Within SCAN, cubic RbSrLaMoO6 (F-43m, #216) (remark: doubtful: it includes the strain energy of another functional's geometry) is found to have a formation energy per atom of -2.79 eV/atom.

monoclinic Cu2NiV3O8 (C2/m, #12) was studied in PBE+U, where its cell volume per atom equals 10.9 A^3/atom.

Within LDA, PbMnO3 (P63/mmc) (remark: without LO-TO splitting) is found to have a highest optical phonon frequency at Γ of 693 cm-1.

Within PBE, Ge3Si3N8 (C2) (remark: doubtful: it includes the strain energy of another functional's geometry) is found to have a formation energy per atom of -0.48 eV/atom.

Within SCAN, monoclinic ordered MoSe0.25Te1.75 (Pm, #6) (under biaxial strain of -1.6% in the (001) plane) is found to have a mh* (harmonic average over directions) of 0.773 m_e.

trigonal molybdenum sulfoselenide (P-3m1, #164) (under biaxial strain of -0.8% in the (0001) plane) was studied in r2SCAN+D3(BJ), where its calculated bandgap equals 0.83 eV. In experiments on MoSeS (P3m1), the optical gap is 1.68 eV (film, 1 layer, photoluminescence).

Within MACE-MPA-0 (machine-learned potential), tetragonal Th2PO2I (P4mm, #99) (remark: without LO-TO splitting) is found to have a highest optical phonon frequency at Γ of 464 cm-1.

Within PBE, tetragonal BaMnSO2 (P4/mmm, #123) (remark: doubtful: the average over energy may be far from the value at the Fermi level itself, and can even change the other way) is found to have an electronic DOS in a window of about ±0.4 eV centered on the Fermi energy of 0.342 states/eV per atom.